compound  space group  system  theory  remark  result  experiment
MgO  Fm-3m  -1.2% biaxial strain in the (111) plane  WC  -  conduction-band effective mass 0.35 m_0  -
B1 calcium selenide  -  -  rSCAN  -  conduction-band effective mass 0.40 m_0  -
ceria (CeO₂)  -  -  r2SCAN meta-GGA  -  average volume per atom 13.4 Å3/atom  volume = 13.18 Å³/atom (298 K, diffraction)
Sr4Cl7F  P-43m  -  r2SCAN meta-GGA  doubtful: it includes the strain energy of another functional's geometry  mixing energy relative to SrF₂ and SrCl₂ in the Fm-3m structure 65.70 meV per atom  -
Ag  Fm-3m  -1.5% biaxial strain in the (001) plane  DFT-LDA  -  bulk resistivity × MFP, basal plane 8.232 10⁻¹⁶ Ω m²; c-axis resistivity–mean free path product 8.154 10⁻¹⁶ Ω m²; strain energy 2.147 meV per atom; half-trace of the in-plane stress tensor (compression negative) -1.554 GPa  -
WNbMo₂  P2/m, #10  fixed TaNbMo₂ cell  DFT (PBE)  -  D(E) averaged from about 0.2 eV below to about 0.2 eV above EF 0.473 states/eV per atom; mean carrier speed at the Fermi energy 7.037 10⁵ m/s  -
CaGaC  P4/nmm, #129  -  SevenNet-l3i5 (machine-learned potential)  doubtful: the cell is unstable against strain in DFT  bulk modulus K 60 GPa  -
ordered Ga₀.₅Al₀.₅P  P-4m2, #115  -  r2SCAN meta-GGA  -  average volume per atom 20.4 Å3/atom  -